Computed values

| formula | symmetry | case | theory | remark | result | lab value |
|---|---|---|---|---|---|---|
| ZrSiGe | F222, No. 22 | - | r²SCAN | - | density ρ 6.138 g/cc; mean distance to the closest neighbouring atom 2.694 Å; cell parameter a 5.184 Å; unit cell dimension b 8.830 Å; length of lattice vector c 9.076 Å; avg. NN distance at the Zr site (10 neighbors) 2.878 Å | - |
| AlGa$_{3}$O$_{6}$ | Cm, No. 8 | strained +1.5% in shear between [100] and [010] | GGA-PBEsol | - | direction-averaged hole mass m$_{h}$ (harmonic mean) 2.931 m_e; E$_{strain}$ 0.652 meV/atom; shear stress τ 1.380 GPa | - |
| tin dioxide | P3$_{1}$21, No. 152 | (10$\bar{1}$0) in-plane biaxial strain of +1%, no out-of-plane cell relaxation | r2SCAN+D3(BJ) | - | E$_{strain}$ 0.391 meV/atom; ⟨σ$_{∥}$⟩ (tension positive) 0.393 GPa | - |
| manganese telluride | P6$_{3}$/mmc, No. 194 | +1% isotropic strain within the (11$\bar{2}$0) plane | GGA-PBE | doubtful | average DOS within approximately ±0.2 eV of the Fermi level 0.305 states/eV per atom | - |
| ReZrS$_{4}$ | P$\bar{6}$m2, No. 187 | +1% isotropic strain within the (0001) plane | PBE+D3(BJ) | - | cell parameter a 3.413 Å; length of lattice vector c 11.74 Å; density ρ 5.690 g/cc; mean distance to the closest neighbouring atom 2.484 Å; minimum first-shell distance around Zr 2.544 Å; longest center-to-vertex distance in the Zr coordination polyhedron 2.544 Å | - |
| Al$_{2}$LuLaO$_{6}$ | R3, No. 146 | +0.5% isotropic strain within the (0001) plane | GGA-PBE | - | E$_{strain}$ 0.628 meV/atom; ⟨σ$_{∥}$⟩ (tension positive) 2.168 GPa | - |
| Ta$_{2}$ScLaO$_{8}$ | Cm, No. 8 | -1.5% axial strain in the [001] direction | GGA-PBEsol | - | theoretical energy gap 3.3 eV | - |
| zirconium germanate | I$\bar{4}$m2, No. 119 | 4 GPa | GGA-PBEsol | - | cell parameter a 3.793 Å; length of lattice vector c 10.17 Å; density ρ 5.171 g/cc; mean distance to the closest neighbouring atom 1.918 Å; minimum first-shell distance around O 1.877 Å; longest center-to-vertex distance in the O coordination polyhedron 2.420 Å | - |
| GaInAs$_{2}$ | P3m1, No. 156 | - | GGA-PBE | - | cell parameter a 4.211 Å; length of lattice vector c 6.954 Å; density ρ 5.201 g/cc; mean distance to the closest neighbouring atom 2.543 Å; minimum first-shell distance around As 2.496 Å; longest center-to-vertex distance in the As coordination polyhedron 2.681 Å | - |
| Hf$_{2}$InKO$_{6}$ | P4/mmm, No. 123 | - | SevenNet-0 (machine-learned potential) | - | wavenumber of the lowest-lying optical phonon at the Brillouin zone centre (negative if imaginary) -151.4 cm⁻¹ | - |
| PtLi$_{2}$C$_{2}$ | P$\bar{3}$m1, No. 164 | +1% axial strain in the [11$\bar{2}$0] direction | RPBE | - | average DOS within approximately ±0.2 eV of the Fermi level 0.017 states/eV per atom | - |
| molybdenum disulfide | - | nanosheet | r²SCAN | - | ionization potential 6.1 eV | - |
| half-Heusler SnAuSc | - | [001] axis strained by +3%, remaining dimensions unchanged | LDA | doubtful: the gap is so narrow that the bands may be crossed or inverted | theoretical direct gap E$_{g}$,dir 0.989 eV | - |
| Be$_{2}$MgP$_{2}$ | P$\bar{3}$m1, No. 164 | - | GGA-PBEsol | - | wavenumber of the lowest-lying optical phonon at the Brillouin zone centre (negative if imaginary) 161.8 cm⁻¹; direction-averaged optical dielectric constant 9.750; n$_{avg}$ (long-wavelength limit, mean over directions) 3.122; birefringence (n$_{e}$ − n$_{o}$) 0.046 | - |
| NbLiS$_{3}$ | R3c, No. 161 | - | PET-OMAD-S (machine-learned potential) | - | volume 19 Å³/atom | - |
| LiLaW2Se8 | I-4 | - | GGA-PBEsol | - | CBM effective mass 0.78 m_e | - |
| Ge$_{2}$N$_{2}$O | Cmc2$_{1}$, No. 36 | [001] axis strained by -1.5%, remaining dimensions unchanged | vdW-DF-C09 | - | theoretical direct gap E$_{g}$,dir 2.832 eV | - |
| SnGe$_{2}$Si$_{3}$N$_{8}$ | Pm, No. 6 | - | PET-OMAD-S (machine-learned potential) | - | ΔE$_{f}$ -0.6 eV per atom | - |
| ZrHfSrBaO$_{6}$ | P2/m, No. 10 | 2 GPa | SCAN | - | volume 14 Å³/atom | - |
| Ga$_{2}$SbCl | P$\bar{6}$m2, No. 187 | 0.5 GPa | LDA | - | average DOS within approximately ±0.2 eV of the Fermi level 0.267 states/eV per atom | - |
| lead selenite | - | nanosheet | WC | - | conduction band minimum below the vacuum level 2.3 eV | - |
| Hf$_{2}$SrSnO$_{6}$ | Amm2, No. 38 | - | LDA | doubtful | CBM effective mass 1.23 m_e | - |
| GaC | P6$_{3}$/mmc, No. 194 | - | GGA-PBE | doubtful; without LO-TO splitting | top zone-centre optical mode 573 cm⁻¹ | - |
| GeCSi$_{6}$ | Cm, No. 8 | - | GGA-PBEsol | - | average DOS within approximately ±0.2 eV of the Fermi level 0.105 states/eV per atom | - |
| TaOS | Cmmm | - | GGA-PBEsol | - | average DOS within approximately ±0.2 eV of the Fermi level 0.510 states/eV per atom | - |
| MnNa$_{2}$Cl$_{4}$ | Pbam, No. 55 | alternating spin-up and spin-down (010) planes | RPBE | - | largest local spin magnetic moment μ$_{spin}$ 4.692 μB; energy relative to the FM-initialized state -0.43 meV per Mn atom | - |
| KNi2Se2 | I4/mmm | +2% biaxial strain in the (001) plane, other dimensions held | AM05 | - | average DOS within approximately ±0.2 eV of the Fermi level 1.152 states/eV per atom; E$_{strain}$ 5.054 meV/atom; ⟨σ$_{∥}$⟩ (tension positive) 1.898 GPa | - |
| zinc metagermanate | C2/c, No. 15 | +3.6% axial strain in the [001] direction | PBE+D3(BJ) | - | theoretical energy gap 2.2 eV | - |
| tetragonal gadolinium dicarbide | - | - | GGA-PBEsol | not the ground state | wavenumber of the lowest-lying optical phonon at the Brillouin zone centre (negative if imaginary) 313.2 cm⁻¹ | - |
| calcite-type gallium borate | R$\bar{3}$c, No. 167 | +1.5% isotropic strain within the (0001) plane | PET-OMat-S (machine-learned potential) | - | volume 9 Å³/atom | unstrained GaBO3 (R-3c): volume = 8.53 Å³/atom (100 K, diffraction) |
| ZrHfS$_{2}$Se$_{2}$ | Cm, No. 8 | +0.75% axial strain in the [001] direction | PBE+D3(BJ) | - | longest center-to-vertex distance in the Se coordination polyhedron 2.699 Å; average Poisson strain -0.133 % | - |
| Sn5GeC4 | Imm2 | - | PBE+D3 | doubtful: it includes the strain energy of another functional's geometry | ΔE$_{f}$ 0.8 eV per atom | - |